Calculated properties

Li<sub>5</sub>TiN<sub>3</sub> (#44) | HSE06 | calculated band gap 3.78 eV
Li<sub>4</sub>MgWN<sub>4</sub> (#59) | HSE06 | calculated band gap 4.22 eV
Li<sub>2</sub>TlYO<sub>4</sub> (#119) | r²SCAN | calculated band gap 1.01 eV
pyrite-type zinc disulfide | r²SCAN | calculated band gap 1.81 eV [measured: band gap = 2.7 eV]
hafnium tin carbide (Hf<sub>2</sub>SnC) (#166) | r²SCAN | calculated band gap 0.00 eV
Ge<sub>4</sub>As<sub>3</sub>P<sub>5</sub> (#8) | r²SCAN+rVV10 | calculated band gap 1.65 eV
PdPtBi (#139) | PBE | calculated band gap 0.00 eV
Na<sub>5</sub>MgSnSb (#59) | G0W0 with spin-orbit coupling | calculated band gap 0.80 eV
potassium disilicate (K<sub>2</sub>Si<sub>2</sub>O<sub>5</sub>) (#15) | an optimally tuned hybrid | calculated band gap 8.18 eV
PbPtO2 (Imma) | HSE06 | calculated band gap 1.05 eV
CsCu3S2 (P-3m1) | HSE06 | calculated band gap 2.85 eV
Li2Hf3ON4 (Immm) | r²SCAN | calculated band gap 0.94 eV
Ba2La2MgW2O12 (R-3) | HSE06 | calculated band gap 4.88 eV
CsKHfCl<sub>6</sub> (#216) | DD-r²SCANH with spin-orbit coupling | calculated band gap 7.37 eV
ScBeSi (P4/nmm) | r²SCAN | calculated band gap 0.00 eV
SiAsCl<sub>2</sub> (#12) | HSE06 | calculated band gap 2.94 eV
NdRe<sub>4</sub>Si<sub>2</sub> (#65) | r²SCAN (remark: 4f levels left out) | calculated band gap 0.00 eV
KSnH<sub>3</sub> (#160), start: r²SCAN | GW (G0W0 from r²SCAN) | calculated band gap 4.50 eV
Li4P2S6 (P-31m) | HSE06+D3 | calculated band gap 3.60 eV [measured: Li4P2S6 (trigonal P321): band gap = 3.74 eV (powder, diffuse reflectance spectroscopy)]
hydrogen fluoride (HF) (#36) | HSE06 | calculated band gap 10.42 eV
LiAlC (#62) | HSE06 | calculated band gap 1.66 eV
lithium gallium hydride (LiGaH<sub>4</sub>) (#13) | HSE06 | calculated band gap 4.44 eV
Hg<sub>3</sub>SbS<sub>4</sub>Cl (#160) | DD-RSH-CAM with spin-orbit coupling | calculated band gap 2.97 eV
TlIn<sub>3</sub>I<sub>2</sub>Br<sub>2</sub> (#11) | HSE06 | calculated band gap 1.67 eV